- B2 RuAl [Pm-3m], +0.5% biaxial strain in the (110) plane: r2SCAN-L computed E$_{gap}$ 0.00 eV; vs experiment: unstrained RuAl (Pm-3m): band gap 0 eV (metallic, no gap)
- monoclinic hafnium oxide [P2$_1$/c], +3.38% shear strain between [001] and [010]: CHGNet 0.3.0 (machine-learned potential) energy relative to the unstrained structure 2.900 meV per atom, τ$_{shear}$ 2.280 GPa
- IrAuIn$_2$ [Fm$\bar{3}$m]: PBEsol ρ$_{0λ}$ averaged over transport directions 9.277 10⁻¹⁶ Ω m²
- ZrTe [P-6m2], +1.5% uniaxial strain along [11-20]: r2SCAN lattice constant a 3.808 Å, lattice parameter c 3.851 Å, density ρ 7.442 g/cm^3, mean nearest-neighbour distance 2.925 Å, minimum distance from Zr to its nearest neighbors 2.925 Å, longest center-to-vertex distance in the Zr coordination polyhedron 2.934 Å; vs experiment: unstrained ZrTe (P-6m2): a = 3.763, c = 3.862 Å (diffraction)